Computed values

r2SCAN predicts that MgCu<sub>2</sub>TiTe<sub>4</sub> in I-4 has an average volume per atom of 28.7 Å³/atom. r2SCAN gives CoCu<sub>3</sub> in Cmmm a magnetic moment of 0.47 μB per atom. PBEsol predicts that MgHg<sub>2</sub>Zn<sub>3</sub>Te<sub>6</sub> in Pmm2 (pressure: 2 GPa) has an average volume per atom of 29.7 Å³/atom. PET-OMat-S (machine-learned potential) gives MnAu<sub>8</sub>Cu<sub>2</sub> in C2/m (remark: without LO-TO splitting) a highest-frequency Γ mode without LO–TO splitting of 174 cm^-1. r2SCAN predicts that Mg<sub>2</sub>Y<sub>3</sub>Sn in P-3m1 ((0001) plane strained biaxially by -2.4%) has a density of states within about 0.2 eV of the Fermi energy of 0.588 states/eV per atom, a strain energy of 13.95 meV atom⁻¹ and an average in-plane normal stress (+ tensile, − compressive) of -3.655 GPa. PBEsol predicts that MoNi4 in I4/m (+0.75% uniaxial strain along [110]) has an average volume per atom of 11.2 Å³/atom. In experiments on unstrained MoNi4 (I4/m), the volume is 11.66 Å³/atom (diffraction). r2SCAN predicts that NaIn<sub>2</sub>TiCl<sub>6</sub> in R-3 has an average volume per atom of 26.2 Å³/atom. PBEsol gives ordered Zr<sub>0.75</sub>Ti<sub>0.25</sub>Se<sub>2</sub> in Cmmm (+1.5% uniaxial strain parallel to [010]) an average volume per atom of 25.2 Å³/atom. optB88-vdW gives CePtPO in P4/nmm (pressure: 16 GPa) a density of states within about 0.2 eV of the Fermi energy of 0.921 states/eV per atom. HSE06 gives CrMo2C2 in R-3m an average volume per atom of 11.0 Å³/atom. PBEsol predicts that LiAgSr<sub>2</sub>Te<sub>2</sub>F<sub>2</sub> in P-4m2 has a bulk elastic modulus of 49 GPa. HSE06 predicts that Pb<sub>3</sub>Cl<sub>4</sub>Br<sub>2</sub> in P-3m1 has a bulk elastic modulus of 33 GPa.